crystal, space group, system, theory, remark, result, experiment
MoSeTe, P-6m2, -3% (0001) biaxial strain, r2SCAN+D3(BJ), -, minimum optical phonon frequency ω_min at the Γ point (imaginary modes negative) 26.07 cm^-1, -
Ge2BiGaSe5, P3m1, -, rev-vdW-DF2, -, formation energy from the elements -0.32 eV atom⁻¹, -
Cs6OBr4, R-3c, -, DFT (PBEsol), -, V/N 41.6 Å^3/atom, -
SrCaTi2O6, I-42m, -3% (001) biaxial strain, DFT (PBE), -, V/N 11.4 Å^3/atom, -
YMoSe3, P3m1, -0.75% strain applied along the [11-20] axis, PBE+D3(BJ), -, mean lateral strain ε_lat 0.250 %, -
FeNiO2, P4/mmm, -2.25% (001) biaxial strain, MACE-MPA-0 (machine-learned potential), -, strain energy E_s 9.462 meV atom⁻¹; direction-averaged in-plane stress σ_ip (positive for tension) -7.069 GPa, -
KLiBrI, R3m, pressure: 1.5 GPa, DFT (PBEsol), doubtful, hole effective mass (harmonic mean over directions) 0.807 m_e, -
V2NbTa2C5, Cm, -, DFT (PBE), -, density of states within about 0.2 eV of the Fermi energy 0.368 states/eV per atom, -
Y3GaAl2N6, P3m1, lattice parameters set to In3GaAl2N6 values, optB88-vdW, -, computed lowest direct band-gap energy E_dir 2.129 eV, -
Sb2O2ClBr, -, 2D slab, DFT (PBEsol), -, VBM depth below vacuum 6.68 eV, -
BaCdMgTeO6, F-43m, -, DFT (PBE), -, V/N 13.0 Å^3/atom, -
lead iron tantalate (Pb2FeTaO6), P4/mmm, -, RPBE, -, formation energy from the elements -1.64 eV atom⁻¹, -
2H-ScCuO2, P63/mmc, "+2.4% biaxial strain in the (10-10) plane, other dimensions held", DFT (PBEsol), -, computed lowest direct band-gap energy E_dir 2.303 eV, "unstrained ScCuO2 (3-layer polytype, R-3m): optical gap = 3.88 eV (powder, UV-vis absorption spectra)"
AgBiS2, P3m1, -, HSE06@PBE, -, computed lowest direct band-gap energy E_dir 2.442 eV, -
Ba2HgZnO4, P4/mmm, -1% (001) biaxial strain, MACE-MPA-0 (machine-learned potential), without LO-TO splitting, maximum zone-center phonon frequency (no LO-TO splitting) 593 cm^-1, -
AlGeN2, P63/mmc, -, MACE-MPA-0 (machine-learned potential), without LO-TO splitting, maximum zone-center phonon frequency (no LO-TO splitting) 820 cm^-1, -